First-principles data

[r²SCAN] CuZnAlS3 (space group C222_1): bulk modulus K = 83 GPa
[RPBE] B20 osmium monosilicide (110) surface: carbon adsorption energy calculated with the RPBE functional = 1.63 eV
[r2SCAN+U] nickel perrhenate (NiRe2O8) (space group P-3m1), element: Li: calculated band gap after filling with lithium = 1.12 eV
[band alignment (HSE06, as a correction to r2SCAN+rVV10)] GaVI2Br (space group Cmcm), (010) surface (remark: about 0.6 eV more on a face of like energy; the crystal distorts in a learned potential): HSE06 conduction band offset at the most stable surface relative to Si = 0.54 eV
[r²SCAN] Ga2SiO5 (space group Pnma): calculated density = 4.57 g cm⁻³, decomposition energy ΔE_d (compound minus competing phases) = 18 meV atom⁻¹, E_coh = 5.49 eV per atom
[r²SCAN] BaLu2O4 (space group Cmcm): volume = 15.0 Å³/atom
[evGW0] KSc(CO3)2 (space group R-3): calculated E_g = 8.16 eV
[HSE] ZnGa2GeN4 (space group Pmn2_1): calculated minimum direct band gap = 3.24 eV, calculated E_g (with SOC) = 3.24 eV, calculated density = 6.09 g cm⁻³, decomposition energy ΔE_d (compound minus competing phases) = -1 meV atom⁻¹ [observed: ZnGa2GeN4 (alloy, P63mc): band gap = 3.02 eV]
[r2SCANh] SrFeO4 (space group P21/c): magnetization M = 0.00 μ_B/atom
[r²SCAN] Ni5Fe4S4 (space group I4/m): volume = 13.5 Å³/atom
[r²SCAN] CsCl-type AuZn: calculated density = 13.96 g cm⁻³, decomposition energy ΔE_d (compound minus competing phases) = 10 meV atom⁻¹, E_coh = 2.67 eV per atom, electronic density of states at the Fermi level N(E_F) = 0.23 per eV per atom
[r2SCAN+rVV10] CsCdSb (space group P4/nmm): magnetization M = 0.00 μ_B/atom
[r²SCAN] Ni2ZnSi3 (11-23) surface (space group R3m), no spin: γ_surf = 1.54 J/m^2
[r2SCAN+rVV10] Mn3O2(TeO3)2 (space group C2) (remark: the magnetic order is undecided): largest local moment = 4.00 μB, net magnetization = 0.20 T, ferromagnetic stabilization energy relative to the lowest competing magnetic order = -38 meV per magnetic atom
[HSE06, as a correction to r2SCAN+rVV10] Pb3O2(OH)2 (11-20) surface (space group R3c): IP (HSE06) = 5.34 eV, HSE06 electron affinity = 2.38 eV
[r2SCAN+rVV10] LiBiO2(OH)2 (space group P2_1/c): volume = 9.7 Å³/atom
[r²SCAN] Ti4Au2SiN2 (space group P63/mmc), (0001) surface: γ_surf = 1.05 J/m^2
[r2SCANh] Lu12AgTa3O28 (space group P2): volume = 12.6 Å³/atom
[r²SCAN] LiSrCu (401) surface (space group C2/m): γ_surf = 0.42 J/m^2
[HSE] Ba3HfO5 (space group P4/ncc): calculated minimum direct band gap = 4.13 eV
[r²SCAN] IrPt3Si2 (010) surface (space group Pmmm): γ_surf = 1.99 J/m^2
[r²SCAN] Ba2Sr2Ca2H7Cl4F (space group Pccm): volume = 18.9 Å³/atom
[r²SCAN] Cd3SnP2Se2 (space group P-4m2): enthalpy of formation = -0.45 eV per atom
[r²SCAN] NiRu3Os6Cu6Zn2H2 (space group P3m1): shear modulus of elasticity = 111 GPa, modulus of elasticity in tension = 288 GPa